Calculated properties

We ran LDA on α-bismuth ferrite and found that its maximum local spin moment is 3.488 μ_B. Experimentally, BiFeO3 (R3c) has an ordered moment of 4.11 μB (rhombohedrally distorted perovskite, single crystal, for Fe). We ran r²SCAN on a (112̄0) slab of RhCr₂N in R3m (6.7 Å film) (remark: doubtful) and found that its maximum local spin moment is 2.977 μ_B. We ran PBEsol on a (1 0 0) slab of HgMnRb₂Cl₆ in Fm3̄m (14.4 Å film) (remark: not the ground state) and found that its maximum local spin moment is 4.294 μ_B. We ran LDA (VWN) on a 2D slab of NiMg₂Br₆ in C2/m (1 layer) and found that its maximum local spin moment is 1.359 μ_B. We ran PBEsol on a (1 0 0) slab of o-FeLuO₃ (11.0 Å film) (remark: doubtful: the result may have an error that comes from the set-up or the analysis) and found that its maximum local spin moment is 2.874 μ_B. When a neutral Ra vacancy in RaSr2S3 in P-3m1 (24-atom cell) is calculated with DSH, the maximum local spin moment is 0.283 μ_B. When a (1 0 0) slab of MoFr₂OCl₅ in I4mm (3.6 Å film) is calculated with BEEF-vdW, the maximum local spin moment is 0.835 μ_B. When GdSeO₃Cl in Pnma is calculated with PBEsol, the maximum local spin moment is 6.848 μ_B. When MnGe₂Cl₆ in C2/m is calculated with r²SCAN-L, the maximum local spin moment is 4.493 μ_B. When MnCuBaSe₃ in Cmcm is calculated with HSE06, the maximum local spin moment is 4.310 μ_B. When W on the Mg site (W_Mg) in orthorhombic magnesium germanium nitride in Pna2₁ (1 in 8) is calculated with PBEsol0 (remark: doubtful: differences from other cells or methods may come from unequal k-meshes, smearings or other settings), the maximum local spin moment is 0.863 μ_B. We ran PBEsol+SOC on a (112̄0) slab of CuGdGe in P6₃/mmc (4.2 Å film) and found that its maximum local spin moment is 6.747 μ_B and its magnitude of the largest atomic orbital magnetic moment is 0.064 μ_B.